DFT results

formula & symmetry & system & theory & remark & result & expt. \\
\hline
hexagonal LiSr2AsSe & P63/mmc, #194 & - & r2SCAN+rVV10 & - & ΔHf -1.68 eV atom⁻¹ & - \\
PdSiS & Pca21 & interstitial H & a hydrogen-like model (on r2SCAN+rVV10's band mass) & a hydrogen-like estimate & donor ionization energy 0.01 eV; deepest defect energy level (above the VBM or below the CBM, whichever is closer) 0.01 eV & - \\
wurtzite ZnTe & - & - & hybrid DFT (HSE06) & - & calculated Eg (direct) 2.33 eV; calculated band gap with SOC 2.02 eV & ZnTe (P63mc): band gap = 2.3 eV (nanostructure, micro-photoluminescence of single nanowires at room temperature) \\
Li2SO4 & Fd-3m & - & DFT (r2SCAN) & - & ρ_calc 2.97 g/cm3; E_compound − E_competing phases 97 meV atom⁻¹; cohesive energy per atom 4.44 eV atom⁻¹ & Li2SO4 (P21/c): density = 2221 kg/m³ \\
monoclinic Li2HgAl2S5(001) surface & Cm, #8 & - & DFT (r2SCAN) & - & surface formation energy 0.52 J m-2 & - \\
rhombohedral LiInO2 & R-3m, #166 & interstitial H (H_i) & r2SCAN, against HSE06's band edges & - & formation energy of H_i⁺ at the VBM relative to H2 gas -2.19 eV & - \\
Nb2BC & Cmcm & - & DFT (PBEsol) & - & incompressibility 280 GPa & - \\
rhombohedral In2Se3 & R3m, #160 & - & r2SCAN+rVV10 & - & incompressibility 35 GPa & bulk modulus = 40 GPa (3-layer polytype, powder, synchrotron XRD in diamond anvil cell) \\
tetragonal Mg2Ir2B & P4/mbm, #127 & - & DFT (r2SCAN) & - & ρ_calc 10.32 g/cm3; E_compound − E_competing phases 107 meV atom⁻¹; cohesive energy per atom 5.23 eV atom⁻¹; D(EF) 0.42 per eV per atom & - \\
orthorhombic Au2SiS3(001) surface & Cmce, #64 & - & r2SCAN+rVV10 & - & surface formation energy 0.40 J m-2 & - \\
orthorhombic CdTe & Pnnm, #58 & - & r2SCAN+rVV10 & - & shear modulus μ 12 GPa; E 31 GPa & CdTe (F-43m): shear modulus = 14.2 GPa; CdTe (cubic, F-43m): Young's modulus = 36.52 GPa \\
tetragonal Zr3Os2Hg2 & I4/mmm, #139 & - & DFT (r2SCAN) & - & ρ_calc 12.87 g/cm3; E_compound − E_competing phases 33 meV atom⁻¹; cohesive energy per atom 5.26 eV atom⁻¹; D(EF) 0.53 per eV per atom & - \\
orthorhombic VF4 & Pmna, #53 & - & r2SCAN+U+rVV10 & - & ΔHf -2.97 eV atom⁻¹ & VF4 (hexagonal): formation enthalpy = -1421 kJ/mol \\
NbReB2 & Amm2 & - & DFT (r2SCAN) & - & average volume per atom 10.6 Å^3/atom & - \\
cubic Mn2NbGa(110) surface & Fm-3m, #225 & - & DFT (r2SCAN) & - & surface formation energy 1.14 J m-2 & - \\
tetragonal BeSiN2 & P-4m2, #115 & - & hybrid DFT (HSE06) & - & electron complexity factor (HSE06) 1.9; minimum eigenvalue of the electron effective mass tensor at the HSE06 level 0.29 m_e; me* (HSE06, heaviest direction) 0.40 m_e; min[E_CB2(k) − E_CB1(k)] for k near the CBM (HSE06) 0.01 eV; assured electron Fermi-surface complexity factor Nv*K* at the HSE06 level 1.9; assured conduction-band density of states effective mass at the HSE06 level 0.54 m_e & - \\
triclinic Ni26Bi15S16(001) surface & P1, #1 & - & DFT (r2SCAN) & on the NiS2 side of (001), next to Ni & r2SCAN activation energy for dissociation of adsorbed H2 0.26 eV; final-state energy for H2 dissociation onto adjacent sites (r2SCAN) -0.70 eV; r2SCAN transition-state energy for H2 dissociation -0.43 eV & - \\
tetragonal SrLa2Te4 & I-42d, #122 & - & r2SCAN+rVV10 & - & magnetic moment per atom 0.00 Bohr magnetons per atom & - \\
HfTaBC & Cmcm & - & DFT (r2SCAN) & - & average volume per atom 12.0 Å^3/atom & - \\
trigonal Hf5NbC6 & P3112, #151 & - & DFT (r2SCAN) & - & ρ_calc 11.95 g/cm3; E_compound − E_competing phases -4 meV atom⁻¹; cohesive energy per atom 8.02 eV atom⁻¹; D(EF) 0.17 per eV per atom & - \\
triclinic In14AlSb3As12 & P1, #1 & - & hybrid DFT (HSE06) & - & calculated band-gap energy 0.44 eV & - \\
monoclinic Mn2Ti2F15(102) surface & P21, #4 & - & r2SCAN+U+rVV10 & - & surface formation energy 0.16 J m-2 & - \\
monoclinic B25C6N25 & Cm, #8 & - & the study of doping limits (r2SCAN+rVV10, against HSE06's band edges) & - & p-type pinning energy relative to the VBM -1.08 eV; n-type pinning energy below the CBM -0.45 eV; larger of the doping-limit offsets EC − E_lim(n) and E_lim(p) − EV -0.45 eV & - \\
cubic Sc10Nb6C15(100) surface & Im-3m, #229 & - & DFT (r2SCAN) & - & surface formation energy 1.47 J m-2 & - \\